Simulation summary

formula	space group	expt.	functional	volume per atom [Å3/atom]
K2EuSiSe5	P2_1/c, no. 14	volume 28.44 Å³/atom (171 K, diffraction)	PBE0	29.4
PdGa	P213	volume 14.68 Å³/atom (295 K, diffraction)	RPBE	15.7
full-Heusler Ni2TiIn	-	-	MS2	13.8
scacchite (MnCl2)	-	-	MACE-MPA-0 (a learned potential that was trained on PBE), at its own relaxed structure and not DFT's	29.5
cubic AlSb	-	volume 28.86 Å³/atom (diffraction)	r2SCANh	29.3
RbCu2VS4	Ama2, no. 40	volume 22.71 Å³/atom (293 K, diffraction)	vdW-DF-cx	22.1
MnB4	P2_1/c, no. 14	MnB4 (C2/m): volume 7.33 Å³/atom (diffraction)	r2SCAN+rVV10	7.2
tetragonal LaC2	I4/mmm, no. 139	volume 16.95 Å³/atom (diffraction)	DFT-PBEsol	16.5